DFT results

GGA-PBEsol run on LaNa₂BiS₄ (P2/m, no. 10) finished: volume = 24 Å³ per atom
r²SCAN run on AuSn₄InSb₄ (P2, no. 3), at 3 GPa (remark: doubtful: this method may have relaxed the cell to another structure than the given one) finished: volume = 26 Å³ per atom
GGA-PBEsol run on Co₅Ga₄Al (P4/mmm, no. 123), +1.5% uniaxial strain along [110] finished: volume = 11 Å³ per atom
PET-OMat-S (machine-learned potential) run on chalcopyrite-type ZnSiP₂, -2.4% biaxial strain in the (110) plane finished: volume = 19 Å³ per atom
GGA-PBEsol run on Ni2CoCuIn2 (P3m1), +3% biaxial strain in the (0001) plane finished: volume = 14 Å³ per atom
r²SCAN+D3(BJ) run on C3H5ClN2O (P21/c) finished: volume = 10 Å³ per atom [measured: volume = 10.48 Å³/atom (173 K, diffraction)]
r²SCAN run on Cu2ZnSiS4 (Pc) finished: volume = 18 Å³ per atom [measured: Cu2ZnSiS4 (Pmn21): volume = 18.26 Å³/atom (296 K, diffraction)]
HSE run on HfAl2F8 (C2/m), -2% biaxial strain in the (010) plane finished: volume = 13 Å³ per atom